DFT results

Task: estimate the HISS result for TaRu3 (Pm-3m) (on the lattice of VRu3).
Answer: calculated band gap 0.0 eV

Task: estimate the DFT (PBEsol) result for YMn3Ga9 (C2/m).
Answer: calculated band gap 0.0 eV

Task: estimate the B3LYP result for CsPbBr3 (P4/mbm) (-2% uniaxial strain along [001]).
Answer: calculated band gap 3.2 eV

Q: What does HSE12+SOC give for MoO3Sr (Imma) (-0.75% [001] uniaxial strain)?
A: The calculated band gap is 0.0 eV.

Q: What does LAK give for orthorhombic perovskite GeMgO3?
A: The calculated band gap is 4.2 eV.
Experimentally, GeMgO3 (Pbca) has an optical gap of 5.68 eV (polycrystal, 295 K, diffuse reflectance).

Task: estimate the HSEsol result for Cu2Rh5 (Immm) (lattice parameters set to Co5Cu2 values).
Answer: calculated band gap 0.0 eV

Task: estimate the rev-vdW-DF2+SOC result for MnTe4Ti (P-3m1) ((0001) plane strained biaxially by -1.5%).
Answer: calculated band gap 0.0 eV

Task: estimate the DFT (r2SCAN) result for SeTe2 (R3m) ((0001) plane strained biaxially by -1.2%).
Answer: calculated band gap 0.7 eV